formula	space group	case	functional	calculated smallest direct gap [eV]	measured
ordered Ga0.2Al0.8P0.8As0.2	R3m, No. 160	-	SCAN	2.179	-
ordered In0.5GaAl0.5O3	Cm, No. 8	+3% uniaxial strain along [010], other dimensions held	HSE06@PBE	3.834	-
Ba2SbTaO6	Fm-3m, No. 225	at 2.5 GPa	DFT (PBEsol)	1.504	-
rock-salt BaTe	Fm-3m	-	PW91	1.862	-
CaF2	Fm-3m	+2% biaxial strain in the (001) plane	PBE0@PBE	10.26	unstrained CaF2 (Fm-3m): smallest direct gap 12.1 eV (far-UV reflectance)
W2SeTe3	P3m1	+2.4% uniaxial strain along [11-20], other dimensions held	PBE0	1.865	-
InAl2As2Sb	Imm2, No. 44	-	GW (G₀W₀@PBEsol)	1.178	-
ordered BaZr0.5Ti0.5O3	P4/mmm, No. 123	-1.5% uniaxial strain along [110]	PBE0	4.135	-
baddeleyite-type HfO2	-	-	GW (G₀W₀@PBE)	5.642	smallest direct gap 5.61 eV (monoclinic, powder, 300 K, diffuse reflectance)
w-BN	P63mc	-	hybrid DFT (HSE06)	10.05	BN (hexagonal (h-BN), P63/mmc): smallest direct gap 6.4 eV (film, 300 K, photocurrent spectroscopy)
hexagonal CdS	-	at 3 GPa	DFT-LDA	0.930	CdS (wurtzite, P63mc) at ambient pressure: band gap 2.42 eV (at Γ)
Sn2HfSiO8	R3m, No. 160	-	DFT (r2SCAN)	3.547	-
In4AlN5	C2/m	+2% biaxial strain in the (001) plane, other dimensions held	DFT (PBEsol)	0.621	-
GeSb2SeTe3	-	isolated sheet, +2% uniaxial strain along a shortest lattice vector, other dimensions held	DFT (PBE)	0.699	-
CaBi2SnO6	R-3, No. 148	+1.5% biaxial strain in the (0001) plane	DFT (PBE)	2.985	-
Mg7ZnO8	Cmmm	-2.25% uniaxial strain along [100]	DFT-LDA	4.328	-